| compound | space group | system | theory | remark | result | experimental value |
|---|---|---|---|---|---|---|
| layered lithium niobite | - | - | HSEsol | - | calculated maximum gap around the Fermi energy 2.463 eV; calculated highest occupied to lowest unoccupied eigenvalue gap 2.463 eV | - |
| olivine manganese(III) orthophosphate | - | titanium-on-manganese substitution, 12.5% Ti substitution | PBE0 | not the ground state; doubtful | calculated maximum gap around the Fermi energy 1.535 eV | - |
| HgBeS2 | I-42d | zinc-on-beryllium substitution, substitution level 1/8 | DD-r²SCANH | - | calculated maximum gap around the Fermi energy 2.559 eV; calculated highest occupied to lowest unoccupied eigenvalue gap 2.559 eV | - |
| kesterite CZGeS | I-4 | manganese-on-copper substitution (site 1 of 2), substitution level 1/8 | hybrid DFT (HSE06) | doubtful: the moment doesn't fit the electron count, so bands are partly filled on this k-mesh | calculated maximum gap around the Fermi energy 1.608 eV; calculated highest occupied to lowest unoccupied eigenvalue gap 0.000 eV; total magnetic moment per cell 4.75 μB; highest spin magnetic moment among all atomic sites 4.400 μB | undoped Cu2ZnGeS4 (I-4): band gap 2.25 eV (single crystal, spectroscopic ellipsometry at room temperature) |
| KAuI4 | P21/c | - | hybrid DFT (HSE06) | - | calculated maximum gap around the Fermi energy 2.023 eV; calculated highest occupied to lowest unoccupied eigenvalue gap 0.952 eV | - |
| TaLaN2O | Fmm2 | sulfur-on-nitrogen substitution (4-fold site), substitution level 1/12 | hybrid DFT (HSE06) | - | calculated maximum gap around the Fermi energy 1.375 eV; calculated highest occupied to lowest unoccupied eigenvalue gap 0.000 eV | undoped TaLaN2O (monoclinic perovskite, C2/m): band gap 1.95 eV (powder, UV-vis diffuse reflectance) |
| zinc-blende ZnPo | - | neutral polonium vacancy, periodic cell with 32 atoms | HISS | - | calculated maximum gap around the Fermi energy 1.199 eV; calculated highest occupied to lowest unoccupied eigenvalue gap 1.199 eV | - |
| fergusonite lutetium orthotantalate | C2/c | silver-on-lutetium substitution, 12.5% Ag substitution | DFT (r2SCAN) | - | calculated maximum gap around the Fermi energy 3.775 eV; calculated highest occupied to lowest unoccupied eigenvalue gap 0.451 eV | - |